Q: What does HSE03 give for Co1 Ir3 Sb4 Te4 (No. 146) (+1.2% equibiaxial strain in (0001))?
A: The calculated band gap is 0.98 eV.

Q: What does PBEsol give for Ge1 O4 Ti1 (No. 9) (-2% equibiaxial strain in (100))?
A: The calculated band gap is 4.22 eV.

Q: What does PBEsol give for Mg2 N1 Sb1 Sr1 (No. 123)?
A: The calculated band gap is 0.00 eV.

Task: estimate the PBEsol+DMFT result for L12 TiAl3 (Pm-3m) (+4.5% shear strain between [110] and [001]).
Answer: calculated band gap 0.00 eV
Experimentally, unstrained TiAl3 (phase not stated) has a band gap of 0 eV (metallic, no gap).

Q: What does DD-RSH-CAM give for O5 Ta2 (No. 65)?
A: The calculated band gap is 4.57 eV.
Experimentally, O5 Ta2 (phase not stated) has a band gap of 4.0 eV (n-type).

Q: What does r2SCAN+D3(BJ) give for beta-GaSe (No. 194)?
A: The calculated band gap is 1.50 eV.
As measured, it has a band gap of 2.0 eV.

Q: What does optB88-vdW give for Ba2 Pb1 Se3 Sr1 Te1 (No. 6)?
A: The calculated band gap is 2.07 eV.

Q: What does SG4 give for Pt2 Ru1 Sc3 (No. 123)?
A: The calculated band gap is 0.00 eV.